ordered Na$_{0.5}$Li$_{0.5}$Ta$_{0.5}$Nb$_{0.5}$O$_{3}$ [R3] by RPBE (remark: doubtful: it includes the strain energy of another functional's geometry) → formation energy per atom -2.5 eV/atom
TiO$_{2}$(0 0 1) surface [Pnma], film 18.0 angstroms in thickness by WC → ionisation energy 6.4 eV; vs observed: TiO2 (P42/mnm): ionisation energy = 7.36 eV (single crystal, (001) face, photoelectron spectroscopy)
FeTeS(1 0 0) surface [Pmn2$_{1}$], film 7.2 angstroms in thickness by optB86b-vdW (remark: doubtful) → WF 4.9 eV
NaAuTe(11$\bar{2}$0) surface [P6$_{3}$/mmc], film 9.4 angstroms in thickness by HSEsol → theoretical E$_{g}$ 2.8 eV
GeBiSb$_{3}$Te$_{7}$ [P3m1], neutral Te monovacancy (site 3 of 7), supercell of 36 atoms by HSE06@PBE → theoretical largest E$_{g}$ near the Fermi energy 0.220 eV, theoretical HOMO-LUMO energy gap ΔE$_{HL}$ 0.220 eV
NbWS$_{2}$Se$_{2}$ [P$\bar{6}$m2], Sb dopant on a S site, 12.5% Sb doping by DFT (PBE) → density of states within about 0.4 eV of the Fermi energy 0.404 states/eV per atom
Ga$_{3}$Te$_{2}$Se [Cm], isolated sheet, layer count 2 by DFT-LDA (remark: doubtful) → ionisation energy 5.3 eV
ordered Ba$_{0.5}$Sr$_{0.5}$Hf$_{0.5}$Zr$_{0.5}$O$_{3}$ [P2/m] by DFT (PBE) → average bond length from Zr to its 6 closest atoms 2.107 Å, average bond length from Hf to its 6 closest atoms 2.099 Å
ZrTe$_{2}$ [P$\bar{3}$m1], isolated sheet, 1 ML by PBE+D3(BJ) → WF 4.9 eV
pyrite-type CuS$_{2}$(0 0 1) surface, film 11.4 angstroms in thickness by PBE+D3 → density of states within about 0.2 eV of the Fermi energy 0.447 states/eV per atom
CsBSe$_{3}$ [P2$_{1}$/c] by GLLB-SC → theoretical minimum direct energy gap 3.132 eV
Ga$_{2}$NP [P3m1] by DFT (PBE) → lattice parameter a 3.554 Å, cell length c 5.900 Å